GGA-PBEsol predicts that SrMo2O4 in Imma has a heat of formation of -1.9 eV per atom. MACE-MPA-0 (machine-learned potential) predicts that La₂NiGa₄Ge₂ in I4/mmm has a heat of formation of -0.6 eV per atom. GGA-PBEsol gives CsRb₂ReO₄ in I4̄ a heat of formation of -1.7 eV per atom. MACE-MPA-0 (machine-learned potential) gives TaVCo in P4/nbm a heat of formation of -0.1 eV per atom. HSE gives Zr5FeZn4 in P4/mmm (remark: doubtful: it includes the strain energy of another functional's geometry) a heat of formation of -0.2 eV per atom. RPA@r²SCAN predicts that TiNbCo2Si4 in P-4m2 has a heat of formation of -0.3 eV per atom. r²SCAN gives BaLuCuCoO5 in P4mm a heat of formation of -2.3 eV per atom. GGA-PBEsol predicts that SrPtIn in Pnma has a heat of formation of -0.8 eV per atom. SCAN gives NiIrPt₄Al₈ in P2/m (remark: doubtful: it includes the strain energy of another functional's geometry) a heat of formation of -1.2 eV per atom. OFR2 gives TaMoCo₄Al₂ in P4/mmm a heat of formation of -0.4 eV per atom. PET-MAD-S 1.6 (machine-learned potential) gives CaSiCl₆ in R3̄ a heat of formation of -1.7 eV per atom. HSE gives TaZnTl2 in P4/mmm (remark: doubtful: it includes the strain energy of another functional's geometry) a heat of formation of 0.6 eV per atom. r²SCAN gives IrMgIn3 in Pm-3m a heat of formation of 0.0 eV per atom. LDA predicts that PdPtNiSi3 in Pmm2 (remark: doubtful: it includes the strain energy of another functional's geometry) has a heat of formation of -0.4 eV per atom. WC predicts that Ta₃Ru₂CN₄ in P3m1 has a heat of formation of -0.6 eV per atom. r²SCAN predicts that Cs₄KCuO₂Se in P4/mmm has a heat of formation of -1.2 eV per atom. r²SCAN predicts that Ni₄FeAl₅ in P4/mmm has a heat of formation of -0.6 eV per atom. vdW-DF2 gives C₃H₇AsO₂ in P1̄ (remark: doubtful: it includes the strain energy of another functional's geometry) a heat of formation of -0.3 eV per atom. GGA-PBEsol gives Ni2W2Si3Ge in P4mm a heat of formation of -0.1 eV per atom. SCAN+rVV10 predicts that HfTiCu3 in P4mm (remark: doubtful: it includes the strain energy of another functional's geometry) has a heat of formation of -0.2 eV per atom. r²SCAN+D3(BJ) gives Hf₃Sn₂Se₇Te₃ in P3m1 a heat of formation of -1.0 eV per atom. LDA gives CsBe4Sb3 in P4/mmm a heat of formation of 0.0 eV per atom. GGA-PBEsol gives ordered Cd₀.₅Hg₀.₅Se₀.₂₅Te₀.₇₅ in Fmm2 a heat of formation of -0.3 eV per atom. MACE-MPA-0 (machine-learned potential) gives platinum dialuminide in I4/mmm a heat of formation of -0.7 eV per atom. Measurements on PtAl2 (Fm-3m) find a formation enthalpy of -252 kJ/mol (quoted from the de Boer and Pretorius compilations). mBEEF predicts that Ti₃MoCo₂Si₃ in Amm2 (remark: doubtful: it includes the strain energy of another functional's geometry) has a heat of formation of -0.7 eV per atom. PET-OMat-S (machine-learned potential) predicts that MgCd₅SeTe₅ in P3m1 has a heat of formation of -0.6 eV per atom. r²SCAN gives CsSbTe₂ in R3m a heat of formation of -0.6 eV per atom. r²SCAN gives Mg₃Cu₃As₄ in P4̄3m a heat of formation of -0.2 eV per atom. GGA-PBEsol gives thortveitite (scandium pyrosilicate) in C2/m a heat of formation of -3.2 eV per atom. rVV10 gives HfNbS₂Te₂ in P3m1 a heat of formation of -0.9 eV per atom. MACE-MPA-0 (machine-learned potential) gives β-Y2Si2O7 in C2/m a heat of formation of -3.4 eV per atom. RPA@r²SCAN predicts that AgRu in Pm-3m (remark: doubtful: it includes the strain energy of another functional's geometry) has a heat of formation of 0.9 eV per atom.